DFT results

According to vdW-DF-C09, hexagonal SrAuAs (P6_3/mmc, hexagonal) (+3% (10-10) biaxial strain) (remark: without LO-TO splitting) has a highest-frequency Γ mode without LO–TO splitting of 170 cm^-1.

According to DFT (PBEsol), K2ZnZrO4 (F-43m) (at 3 GPa) has an average volume per atom of 21 Å³/atom.

At the r2SCAN meta-GGA level, hexagonal TaHfC2 (P6_3mc, hexagonal) (remark: doubtful) shows a DOS near E_F (about ±0.2 eV) of 0.348 states/eV per atom.

According to SevenNet-l3i5 (machine-learned potential), zinc-blende Si0.5Ge0.5 has a Voigt–Reuss–Hill shear modulus of 39.86 GPa, an aggregate Young's modulus Y (VRH) of 102.4 GPa, a stiffness matrix element C11 of 122.7 GPa, a stiffness matrix element C12 of 57.26 GPa and a stiffness matrix element C44 of 45.48 GPa.

At the rev-vdW-DF2 level, trigonal ordered MoSe0.25Te1.75 (P3m1, trigonal) (under uniaxial strain of -0.5% in the [1-100] direction) shows an a of 3.505 Å, a unit cell dimension c of 27.98 Å, a volumetric mass density of 7.538 g/cm^3, an average nearest-neighbor distance of 2.704 Å, a minimum distance from Mo to its nearest neighbors of 2.573 Å and a d_max from Mo to its first coordination shell of 2.743 Å.

According to r2SCAN meta-GGA, Si2GeN4 (P1) has a static ε_r of 8.

At the PW91 level, 3C-SiC (F-43m) (-0.5% biaxial strain in the (001) plane) shows an energy relative to the unstrained structure of 0.655 meV per atom and an avg. in-plane stress (+ = tension) of -2.192 GPa.

According to DFT-LDA, trigonal CoAg (P3m1, trigonal) (-0.5% (0001) biaxial strain) has a magnetization M of 0.8 Bohr magnetons per atom.

According to r²SCAN+D3(BJ)-ATM, B4 ZnO has an average volume per atom of 12 Å³/atom. Measurements on it find a volume of 11.90 Å³/atom (293 K, diffraction).

According to PBE+D3(BJ), 2H-WSe2 (P63/mmc) has an electron band mass of 0.45 m0.

At the DFT (PBEsol) level, tetragonal SrSnO3 shows an average volume per atom of 13 Å³/atom. Measurements on SrSnO3 (Pnma) find a volume of 13.13 Å³/atom (diffraction).

According to HSE06@PBE, tetragonal ordered NaCl0.75Br0.25 (I4/mmm, tetragonal) (biaxially strained by +1.5% in the (100) plane, cell otherwise fixed) has a calculated E_g^dir of 5.801 eV.

According to DFT-LDA, orthorhombic YScCo2Ga10 (Pmmm, orthorhombic) has an average volume per atom of 16 Å³/atom.

At the DFT (PBEsol) level, trigonal ordered Sn0.25Si0.75O2 (P3m1, trigonal) shows an electron band mass of 0.77 m0.

At the DFT (PBE) level, tetragonal Ni15Al4Sn (P4/mmm, tetragonal) shows a magnetization M of 0.2 Bohr magnetons per atom.

According to MACE-MPA-0 (machine-learned potential), cubic SrPbCrNbO6 (F-43m, cubic) has a compression modulus of 162 GPa.

According to PBE+D3(BJ)-ATM, argutite (GeO2) (+0.5% (001) biaxial strain) has an electron band mass of 0.22 m0.

According to DFT (PBE), TiNbC2 (P4/mmm) has an average volume per atom of 11 Å³/atom.

According to PET-OMat-S (machine-learned potential), trigonal Cs2HfMgBr6 (P-3m1, trigonal) has a compression modulus of 12 GPa.

At the r2SCAN meta-GGA level, tetragonal SnSi2 (I4/mmm, tetragonal) (external pressure of 3 GPa) (remark: doubtful: it includes the strain energy of another functional's geometry) shows an enthalpy relative to the Imma phase of 346.4 meV per atom.

At the PW91 level, tetragonal BaTiO3 (P4mm) (+0.5% biaxial strain in the (001) plane) shows an energy relative to the unstrained structure of 0.435 meV per atom and an avg. in-plane stress (+ = tension) of 1.401 GPa.

According to DFT (PBEsol), a free-standing 2D crystal of H2ZnO2 (+1% equibiaxial in-plane strain) has a thickness between the outermost atoms of 3.960 Å, a minimum distance from Zn to its nearest neighbors of 2.110 Å and a d_max from Zn to its first coordination shell of 2.110 Å.

According to PET-OMAD-S+D3(BJ) (machine-learned potential), monoclinic MgZrTa2O8 (Cm, monoclinic) (biaxially strained by +3% in the (001) plane, cell otherwise fixed) has an energy relative to the unstrained structure of 20.44 meV per atom and an avg. in-plane stress (+ = tension) of 8.793 GPa.

According to PET-OMat-S (machine-learned potential), monoclinic Ag3CuPd2Sn2 (Pm, monoclinic) has a compression modulus of 101 GPa.